Calculated properties

| formula | space group | functional | formation energy from the elements [eV per atom] | experimental value |
|---|---|---|---|---|
| orthorhombic Pb₂V₃O₁₈Se₅ | Pnma, No. 62 | DFT-PBE | -1.36 | - |
| kagome Sn₂Fe₃ | R3̄m, No. 166 | revPBE | 0.03 | - |
| monoclinic Cu₃KS₂ | C2/m, No. 12 | vdW-DF3-opt2 | -0.52 | - |
| orthorhombic Nb₂NiO₆ | Pbcn, No. 60 | RPBE | -2.07 | - |
| monoclinic In₄P₆S₁₈ | P2₁/c, No. 14 | optB88-vdW | -0.40 | - |
| half-Heusler FeNbSb | - | rVV10 | -0.26 | - |
| trigonal MnI₂ | P3̄m1, No. 164 | RPBE | -0.52 | formation enthalpy -58 kcal/mol (298 K) |
| TlAgSe2 | P-31m | r2SCAN+rVV10, corrected for spin-orbit coupling | 0.09 | - |
| hexagonal BiTeCl | P6₃mc, No. 186 | LAK | -0.71 | formation enthalpy -165.2 kJ/mol (298 K, from decomposition vapour pressure data) |
| cubic TaKO₃ | - | HSEsol | -2.82 | formation enthalpy -1408 kJ/mol, or -2.919 eV/atom (perovskite, powder, calorimetry) |
| D022 VNi3 | I4/mmm | DFT-r2SCAN | -0.22 | - |
| cubic Fe₄PrP₁₂ | Im3̄, No. 204 | BEEF-vdW | -0.53 | - |
| rhombohedral AlPrO₃ | R3̄c, No. 167 | DFT-HSE06 | -3.38 | - |
| orthorhombic Sr₂V₃O₁₈Se₅ | Pnma, No. 62 | r2SCAN+D3 | -1.85 | - |
| half-Heusler BiPdGd | - | DFT-r2SCAN | -1.02 | - |
| B2 AlIr | Pm3̄m, No. 221 | r2SCAN+rVV10 | -1.02 | formation enthalpy -185.5 kJ/mol, or -0.9613 eV/atom (powder, direct synthesis calorimetry) |